First-principles data

Crystal & Space group & Case & Theory & Remark & Result & expt. \\
\hline
Ag1 Sb1 Sn1 & Amm2 & - & DFT (PBEsol) & - & volume 23.6 Å^3/atom & - \\
TiSeTe & C2/m & on the lattice of HfSeTe & optB88-vdW & - & near-Fermi-level density of states (DOS, window half-width ≈ 0.2 eV) 0.397 states/eV per atom & - \\
LaNiZn & P4/nmm & - & DFT (PBEsol) & - & incompressibility 59 GPa & - \\
TaNb2Al & P4/mmm & - & r2SCAN meta-GGA & - & product of resistivity and electron mean free path along the c direction 11.52 10⁻¹⁶ Ω m² & - \\
InNiSn & F-43m & - & PET-OMat-S (machine-learned potential) & - & volume 20.2 Å^3/atom & - \\
gamma′-trinickel aluminide & - & +3.6% equibiaxial strain in (110) & DFT (PBEsol) & - & magnetic moment per atom 0.18 Bohr magnetons per atom & unstrained Ni3Al (L12, Pm-3m): saturation moment per atom 0.0575 μB \\
In3GaP3As & Pm & -1.5% biaxial strain in the (001) plane & r2SCAN meta-GGA & - & minimum optical phonon frequency ω$_{min}$ at the Γ point (imaginary modes negative) 56.53 cm⁻¹ & - \\
GeHf2C3 & P3m1 & - & r2SCAN meta-GGA & doubtful & ε(0) 16.6 & - \\
F6 Fe1 Ta1 & Fm$\bar{3}$m & - & PBEsol+SOC & - & magnetic moment per atom 0.38 Bohr magnetons per atom & - \\
Ba2 Co1 Si1 & R3m & - & r2SCAN meta-GGA & - & minimum optical phonon frequency ω$_{min}$ at the Γ point (imaginary modes negative) 48.89 cm⁻¹ & - \\
Al1 Ca1 Si1 & I4$_1$md & - & r2SCAN+SOC & - & volume 22.0 Å^3/atom & - \\
As1 Ca2 N1 Zn1 & P2$_1$/m & - & r2SCAN meta-GGA & - & m$_h$* (harmonic average over directions) 0.246 m0 & - \\
Cu2 O2 Sr1 & I4$_1$/amd & +0.8% strain applied along the [110] axis & HSE06 hybrid DFT & - & calculated band gap E$_g$ 3.17 eV & unstrained Cu2 O2 Sr1 (I41/amd): band gap 3.3 eV (298 K) \\
2H-SnS2 & P-3m1 & -2% uniaxial strain along [1-100] & r2SCAN+D3(BJ) & without LO-TO splitting & maximum zone-center phonon frequency (no LO-TO splitting) 352 cm⁻¹ & unstrained SnS2 (P-3m1): highest zone-centre phonon 339 cm⁻¹ (single crystal, room-temperature far-infrared reflectivity) \\
stannite CuZn$_2$InS$_4$ & I$\bar{4}$2m & +2.4% strain applied along the [110] axis & r2SCAN meta-GGA & - & energy relative to the unstrained structure 3.017 meV/atom; σ$_{uniaxial}$ (tensile > 0) 1.977 GPa & - \\
h-BN & P63/mmc & - & TASK & - & calculated band gap E$_g$ 5.83 eV & band gap 6.4 eV (hexagonal, approximate) \\
Ba6 S2 Se3 Te1 & C2/m & - & WC & - & calculated min. direct gap 1.724 eV & - \\
Co4 Fe1 Ni1 & P3m1 & - & TASK & - & magnetic moment per atom 1.81 Bohr magnetons per atom & - \\
Co1 Ni1 Sn1 Zn1 & F$\bar{4}$3m & - & DFT-LDA & doubtful: it includes the strain energy of another functional's geometry & ΔH$_f$ -0.16 eV/atom & - \\
Bi4SeTe5 & R-3m & -0.8% uniaxial strain along [1-100] & GFN1-xTB (tight binding) & - & volume 29.3 Å^3/atom & - \\
Mo1 Pb1 Y1 & P4/nmm & - & SevenNet-l3i5 (machine-learned potential) & doubtful: it relaxed to a cell whose proportions differ from the given one's by over 8% & ΔH$_f$ 0.06 eV/atom & - \\
Au2 Mg1 Pd3 & P$\bar{3}$m1 & at the lattice parameters of MgPd$_3$Cu$_2$ & r2SCAN meta-GGA & - & near-Fermi-level density of states (DOS, window half-width ≈ 0.2 eV) 0.184 states/eV per atom & - \\
Mg2 Pb3 S3 Se2 & R$\bar{3}$m & - & HISS & - & minimum optical phonon frequency ω$_{min}$ at the Γ point (imaginary modes negative) 33.66 cm⁻¹ & - \\
As1 La1 Ru2 Si1 & I4mm & - & LAK & - & near-Fermi-level density of states (DOS, window half-width ≈ 0.2 eV) 0.419 states/eV per atom & - \\
Cu2 S3 Si1 & Imm2 & -0.75% equibiaxial strain in (010) & HSE06 hybrid DFT & - & volume 17.6 Å^3/atom & - \\
B4 Rh2 Ta1 & Immm & -1.5% strain applied along the [001] axis & HSE06 hybrid DFT & - & volume 9.3 Å^3/atom & - \\
Be1 Cd1 Ge1 O1 S3 & P1 & -1% equibiaxial strain in (010) & DFT (PBEsol) & - & energy relative to the unstrained structure 1.249 meV/atom; mean in-plane stress σ$_∥$ (positive = tensile) -1.104 GPa & - \\
Ti2Cr & Cmcm & at 8 GPa & r2SCAN meta-GGA & without LO-TO splitting & maximum zone-center phonon frequency (no LO-TO splitting) 291 cm⁻¹ & - \\
Cs2SrMnBr6 & Fm-3m & - & LDA+U+SOC & - & magnetic moment per atom 0.50 Bohr magnetons per atom & - \\
2H-tungsten disulfide & - & +2.25% [0001]/[1$\bar{1}$00] shear strain & HSE06+D3 & - & calculated band gap E$_g$ 1.66 eV & WS2 (layered van der Waals crystal, P63/mmc): band gap 1.4 eV (300 K, ionic liquid-gated ambipolar transistor transfer curves) \\
AlIn2B2As5 & Cm & - & PET-MAD-S 1.6 (machine-learned potential) & - & polycrystalline P-wave velocity 5.178 km/s; S-wave velocity of the polycrystalline material 2.993 km/s; Debye temperature from elastic constants 361.1 K & - \\
LiInTe2 & P-3m1 & - & DFT-LDA & without LO-TO splitting & maximum zone-center phonon frequency (no LO-TO splitting) 256 cm⁻¹ & - \\